DFT results

rhombohedral ordered Ba0.5Ca0.5CO3 in R3 by HSE => atomic volume 14.2 Å^3/atom; vs experimental value: Ba0.5Ca0.5CO3 (P21): volume = 13.45 Å³/atom (diffraction)
monoclinic MoCsBr3 in C2/c by r²SCAN+U+rVV10 => enthalpy of formation -1.26 eV per atom
rhombohedral lithium antimonate in R3c by GGA-PBE => net spin moment 0.00 μB per atom
orthorhombic CaSi6 in Cmcm by r²SCAN => enthalpy of formation -0.04 eV per atom
monoclinic V2O3F3 in Pm by r²SCAN+U+rVV10 => net spin moment 0.00 μB per atom
trigonal CoMnSb2 in P-3m1, transition: Curie by r²SCAN linear response, Monte Carlo => linear-response Curie temperature T_C 623 K
monoclinic Fe2LaSrO6 in Cm by r²SCAN+U (remark: the magnetic order is undecided) => max. atomic moment 3.76 μB, magnetization 0.00 T, min(E_non-FM) − E_FM -3 meV per magnetic atom
SrHgO2 in P2/c by r²SCAN => net spin moment 0.00 μB per atom
rhombohedral double perovskite TaBiBa2O6 by r²SCANh => theoretical direct gap E_g^dir 3.59 eV, density ρ 8.06 g cm⁻³, E_hull (compound itself excluded from the hull) 15 meV per atom; vs experimental value: TaBiBa2O6 (R-3): band gap = 3.2 eV (film, 40 nm, optical absorption)
Na2TeO3 in P21 by r²SCAN => net spin moment 0.00 μB per atom
orthorhombic ReW2VB4 in Pmm2 by r²SCAN => bulk modulus B 345 GPa
AlB3O6 in C2/c by r²SCAN+rVV10 => bulk modulus B 80 GPa
orthorhombic ordered InBr0.5Cl0.5 in Amm2 by HSEsol => enthalpy of formation -0.76 eV per atom
tetragonal AlIr4Mn2Ge in P4/mmm by r²SCAN => atomic volume 13.8 Å^3/atom
NaMgI3 in C2/c by diffusion Monte Carlo on cohesion (with LDA's fixed nodes) => E_coh (DMC) 2.69 eV per atom
hexagonal Ag3AcY2O6 in P6_3/mcm by r²SCAN => atomic volume 18.0 Å^3/atom
orthorhombic PdGdSi in Pnma by r²SCAN => density ρ 8.41 g cm⁻³, crystal binding energy relative to isolated atoms 5.22 eV per atom, total density of states (TDOS) at E_F 0.53 per eV per atom
cubic Ti4H3 in I-43d by GGA-PBEsol => net spin moment 0.00 μB per atom
orthorhombic TiCu2TlF9 in Cmm2 by r²SCAN => net spin moment 0.00 μB per atom
Rb2FeCl4 in Fmmm by r²SCAN+U+rVV10 => net spin moment 0.00 μB per atom
hexagonal niobium iron antimonide in P6_3mc by r²SCAN => max. atomic moment 1.74 μB, magnetization 0.00 T, min(E_non-FM) − E_FM -74 meV per magnetic atom
cubic BeMn3 in Pm-3n by r²SCAN => net spin moment 0.00 μB per atom
LaNi2Ru3 in P6/mmm by GGA-PBEsol => density ρ 9.91 g cm⁻³, total density of states (TDOS) at E_F 1.15 per eV per atom
monoclinic ordered Cs0.5Rb0.5Sn in C2/c by r²SCAN => atomic volume 46.9 Å^3/atom
monoclinic CuSrF5 in C2/c by a study of an altermagnet's splitting in HSE06 (with r²SCAN's k-mesh correction) (remark: from a coarse k-mesh) => average altermagnetic splitting ⟨ΔE⟩ from HSE06 0.020 eV
La4AsP2 in I-42d by r²SCAN => density ρ 6.12 g cm⁻³, crystal binding energy relative to isolated atoms 5.16 eV per atom, total density of states (TDOS) at E_F 1.09 per eV per atom
AgBi2F12 in P-1 by GGA-PBE => atomic volume 18.0 Å^3/atom; vs experimental value: volume = 15.20 Å³/atom (diffraction)
orthorhombic Be6C16N3 in Cmmm, without spin polarization by r²SCAN => density ρ 2.46 g cm⁻³, crystal binding energy relative to isolated atoms 6.38 eV per atom, total density of states (TDOS) at E_F 0.054 per eV per atom
Mg7ZrAu8 in Pm-3m by r²SCAN => net spin moment 0.00 μB per atom
monoclinic Mg3SbAs in C2/m by r²SCAN+rVV10 => density ρ 3.21 g cm⁻³, E_hull (compound itself excluded from the hull) 54 meV per atom, crystal binding energy relative to isolated atoms 2.84 eV per atom
tetragonal HgK2S2 in I4/mmm by r²SCAN => atomic volume 33.9 Å^3/atom
CsI3 in Pnma by r²SCAN+rVV10 => atomic volume 46.5 Å^3/atom; vs experimental value: volume = 47.45 Å³/atom (diffraction)